Calculations on Sr3PdIn3 (C2/m) with DFT (r2SCAN) yield an E_f of -0.60 eV/atom.
With r2SCAN+rVV10, we obtain for C11H12F6 (P-1) a calculated minimum vertical gap between the valence and conduction bands of 4.00 eV.
Calculations on Rb₄La₃CeS₈ (R3̄m, rhombohedral) with r2SCAN+rVV10 yield a n(Rb 4p) per atom summed over filled states of 6.0, a centre of gravity of the occupied Rb 4p states with respect to the top of the valence band of -11.73 eV, a n(La 5d) per atom summed over filled states of 1.7, a n(La 4f) per atom summed over filled states of 0.2, a centre of gravity of the occupied La 4f states with respect to the top of the valence band of -2.46 eV and a n(Ce 5d) per atom summed over filled states of 1.7.
With DFT (r2SCAN), we obtain for Ca₂GaRhO₅ (Cmc2₁, orthorhombic) a r²SCAN bandgap excluding SOC of 1.86 eV.
With DFT (r2SCAN), we obtain for Fe2Ni2Ir (C2/m) an imaginary dielectric function ε2 (interband only) at 3 eV of 19 and an imaginary dielectric function ε2 (interband only) at 5 eV of 6.2.
Calculations on double perovskite Nd₂MgIrO₆ with DFT (r2SCAN) yield an effective mass of electrons of 8.80 m₀.
With r2SCAN+rVV10, we obtain for Zr₂TaSe₆ (C2/m, monoclinic) a n(Zr 4d) per atom summed over filled states of 2.8, a n(Ta 5d) per atom summed over filled states of 3.7, a n(Se 4p) per atom summed over filled states of 4.4 and an occupied Se 4p band center relative to the Fermi level of -3.36 eV.
Calculations on Cs₂(AsF₆)Cl (R3̄m, rhombohedral) with DFT (r2SCAN) yield a n(Cl 3p) per atom summed over filled states of 5.8, a centre of gravity of the occupied Cl 3p states with respect to the top of the valence band of -0.13 eV, a n(F 2p) per atom summed over filled states of 5.6 and a centre of gravity of the occupied F 2p states with respect to the top of the valence band of -4.43 eV.
Calculations on AcCrSbO6 (Cc) with r2SCAN+U yield a net spin moment of 0.00 μB per atom.
Calculations on HfCoNiGa (F-43m) with hybrid DFT (HSE06) yield a calculated energy gap for one spin direction of 1.17 eV.
Calculations on D1a TiCu₄ with DFT (r2SCAN) yield an E_f of -0.08 eV/atom. Measurements on TiCu4 (Pnma) find a formation enthalpy of -27.65 kJ/mol (calorimetry).
Calculations on Ba₂HoCu₃O₇ (Pmmm, orthorhombic) with DFT (r2SCAN) yield a NN Cu–O separation of 1.85 Å, a NN Ho–O separation of 2.37 Å and a NN Ba–O separation of 2.73 Å.
Calculations on C₈H₈O₂ (P1̄, triclinic) with r2SCAN+rVV10 yield an average QTAIM charge of C of 0.19 e, an average QTAIM charge of H of 0.13 e and an average QTAIM charge of O of -1.25 e.
Calculations on AgMnS₂ (P6₃/mmc, hexagonal) with DFT (r2SCAN) yield an average QTAIM charge of Ag of 0.33 e, an average QTAIM charge of Mn of 1.35 e and an average QTAIM charge of S of -0.84 e.
Calculations on TaNb3Ru2 (Cmmm) with DFT (r2SCAN) yield an atomic volume of 16.4 Å³ per atom.
With r2SCAN+rVV10, we obtain for C₂₂H₂₄CdCl₂N₈O₂S₂ (P1̄, triclinic) a NN Cd–N separation of 2.33 Å.
With DFT (r2SCAN), we obtain for Ag4BiF10 (I4/m) an on-site magnetic moment m_Ag of 0.46 μ_B.
With r2SCAN+U, we obtain for AcNiReO₆ (P312, trigonal) an energy above hull (E_hull) of 40 meV per atom, a ρ of 7.56 g cm⁻³ and a formation energy with SOC of -2.305 eV/atom.
Calculations on Rb₂Mg₃NpF₁₂ (R3̄m, rhombohedral) with r2SCAN+U yield a magnitude of ms(Np) with SOC of 2.51 μ_B and a net spin moment with SOC of 2.86 μB per formula unit.
Calculations on NaTl₂SbO₆ (R3, rhombohedral) with DFT (r2SCAN) yield a principal EFG component Vzz at the Na site of 0.36 ×10²¹ V/m², a (Vxx − Vyy)/Vzz at the Na site of 0.00, a Na NQCC (absolute value) of 0.906 MHz, a highest Na NQR frequency of 0.453 MHz, a principal EFG component Vzz at the Sb site of 0.76 ×10²¹ V/m² and a (Vxx − Vyy)/Vzz at the Sb site of 0.00.
With DFT (r2SCAN), we obtain for Cu₃Co₃Te₈ (R3̄m, rhombohedral) a mean Bader basin volume V_Bader of Cu of 15.7 Å^3, a mean Bader basin volume V_Bader of Co of 12.0 Å^3 and a mean Bader basin volume V_Bader of Te of 28.8 Å^3.
Calculations on Cs₂Li₂NiF₆ (C2/m, monoclinic) with hybrid DFT (HSE06) yield a calculated bandgap of 5.88 eV.
With DFT (r2SCAN), we obtain for Ti₂Fe₂IrPtAl₂ (P4̄m2, tetragonal) a n(Ti 3d) per atom summed over filled states of 2.9, an occupied Ti 3d band center relative to the Fermi level of -2.64 eV, a n(Fe 3d) per atom summed over filled states of 7.0, an occupied Fe 3d band center relative to the Fermi level of -1.58 eV, a n(Ir 5d) per atom summed over filled states of 8.0 and an occupied Ir 5d band center relative to the Fermi level of -3.77 eV.
With DFT (r2SCAN), we obtain for NbGe₂ (P6₂22, hexagonal) a n(Nb 4d) per atom summed over filled states of 4.5, an occupied Nb 4d band center relative to the Fermi level of -2.65 eV, a n(Ge 4s) per atom summed over filled states of 1.3, an occupied Ge 4s band center relative to the Fermi level of -8.85 eV, a n(Ge 4p) per atom summed over filled states of 2.6 and an occupied Ge 4p band center relative to the Fermi level of -4.00 eV.